Calculated properties

We ran rVV10 on a neutral magnesium-site vacancy in tetragonal MgScNO (No. 123) (32 atoms per supercell) and found that its calculated widest band gap in the vicinity of the Fermi level is 1.077 eV and its calculated energy of the lowest unoccupied state relative to the highest occupied state is 0.000 eV. When an isolated sheet of ordered InTe0.5S0.5 is calculated with HSE06, the calculated widest band gap in the vicinity of the Fermi level is 1.673 eV and the calculated energy of the lowest unoccupied state relative to the highest occupied state is 1.673 eV. We ran mBEEF on a neutral chlorine-site vacancy in cubic Cs2SrCdCl6 (No. 225) (30 atoms per supercell) and found that its calculated widest band gap in the vicinity of the Fermi level is 2.524 eV and its calculated energy of the lowest unoccupied state relative to the highest occupied state is 0.596 eV. When a neutral mercury-site vacancy (next to 2 S and 2 Se) in triclinic Hg2Zn5S6Se (No. 1) (28 atoms per supercell) is calculated with DD-RSH-CAM, the calculated widest band gap in the vicinity of the Fermi level is 2.367 eV and the calculated energy of the lowest unoccupied state relative to the highest occupied state is 2.367 eV. Measurements on GaS (3-layer polytype, R-3m) find a band gap of 2.55 eV (film, room-temperature photoluminescence). We ran r²SCAN+rVV10 on silicon incorporated on the sulfur sublattice in rhombohedral GaS (No. 166) (1 out of 14) and found that its calculated widest band gap in the vicinity of the Fermi level is 0.846 eV and its calculated energy of the lowest unoccupied state relative to the highest occupied state is 0.524 eV. When a neutral S vacancy in a sheet of Hf3S3Se2Te (36-atom cell) is calculated with PBEsol, the calculated widest band gap in the vicinity of the Fermi level is 0.588 eV and the calculated energy of the lowest unoccupied state relative to the highest occupied state is 0.000 eV. When triclinic Sn2WMo2S10 (No. 1) is calculated with HSE06, the calculated widest band gap in the vicinity of the Fermi level is 0.755 eV and the calculated energy of the lowest unoccupied state relative to the highest occupied state is 0.755 eV. In experiments on In2S3 (I41/amd), the band gap is 2.1 eV. When epsilon-In2S3 is calculated with LDA, the calculated widest band gap in the vicinity of the Fermi level is 0.224 eV and the calculated energy of the lowest unoccupied state relative to the highest occupied state is 0.224 eV. In the lab, Cd2ZnSe3 (alloy, P63mc) shows a band gap of 1.99 eV (295 K, photoluminescence). When trigonal Cd2ZnSe3 (No. 157) is calculated with DSH, the calculated widest band gap in the vicinity of the Fermi level is 2.259 eV and the calculated energy of the lowest unoccupied state relative to the highest occupied state is 2.259 eV. Measurements on undoped SnO2 (P42/mnm) find a band gap of 3.6 eV (300 K, optical). We ran HSE06 on ruthenium incorporated on the tin sublattice in rutile SnO2 (1 out of 8) and found that its calculated widest band gap in the vicinity of the Fermi level is 2.438 eV, its calculated energy of the lowest unoccupied state relative to the highest occupied state is 2.438 eV, its net μ_spin per cell is 2 μB and its maximum site-projected spin moment is 1.596 μB. When a neutral Br vacancy (site 3 of 3) in K2Li3Br5 (C2/m) (30-atom cell) is calculated with HSE06 (remark: doubtful: the cell's symmetry or starting geometry may have kept it from a lower structure), the calculated widest band gap in the vicinity of the Fermi level is 4.606 eV, the calculated energy of the lowest unoccupied state relative to the highest occupied state is 0.430 eV, the net μ_spin per cell is 1 μB and the maximum site-projected spin moment is 0.030 μB. We ran HSE06 on a neutral phosphorus-site vacancy (site 6 of 7) in trigonal ordered GaP0.875As0.125 (No. 156) (48 atoms per supercell) (remark: doubtful) and found that its calculated widest band gap in the vicinity of the Fermi level is 0.450 eV. Experiment gives undoped MgGeO3 (Pbca) an optical gap of 5.68 eV (polycrystal, 295 K, diffuse reflectance). We ran HSE06 on Se substituting for Ge in post-perovskite MgGeO3 (Cmcm) (1 in 6) and found that its calculated widest band gap in the vicinity of the Fermi level is 3.827 eV and its calculated energy of the lowest unoccupied state relative to the highest occupied state is 3.827 eV. Measurements on undoped UO3 (phase not stated) find a band gap of 2.3 eV. We ran HSE06 on Ta substituting for U in UO3 (P212121) (1 in 8) (remark: doubtful) and found that its calculated widest band gap in the vicinity of the Fermi level is 2.183 eV. When a neutral selenium antisite on the tellurium site in tetragonal ordered ZnS0.5Se0.25Te0.25 (No. 115) (32 atoms per supercell) is calculated with r²SCAN+rVV10, the calculated widest band gap in the vicinity of the Fermi level is 1.507 eV and the calculated energy of the lowest unoccupied state relative to the highest occupied state is 1.507 eV. When hexagonal LuCuO2 (No. 194) is calculated with mBEEF, the calculated widest band gap in the vicinity of the Fermi level is 2.771 eV and the calculated energy of the lowest unoccupied state relative to the highest occupied state is 2.771 eV.